LDA+U run on SbFeO3 (R3c, no. 161), ε_biax = +1% in the (0001) plane, all other strains zero finished: maximum spin magnetic moment on a single atom = 4.222 μ_B
HSE run on CuAlCr4S8 (F-43m, no. 216), at 12 gigapascals finished: maximum spin magnetic moment on a single atom = 3.048 μ_B; vs experimental value: CuAlCr4S8 (F-43m) at ambient pressure: ordered moment 2.2 μB (for Cr, 2 K, powder neutron diffraction)
GGA-PBE run on Cr2F5 (C2/c), -0.75% uniaxial strain along [010] finished: maximum spin magnetic moment on a single atom = 3.612 μ_B, strain energy E_s = 0.548 meV per atom, uniaxial stress (tension positive) = -0.987 GPa; vs experimental value: Cr2F5 (C2/c): ordered moment 3.59 μB (for Cr, the larger of two sites', assigned to Cr²⁺, at 2 K, by neutron diffraction, on a powder)
r²SCAN run on Ba3Re2NiO9 (P6_3/mmc, no. 194) finished: maximum spin magnetic moment on a single atom = 1.730 μ_B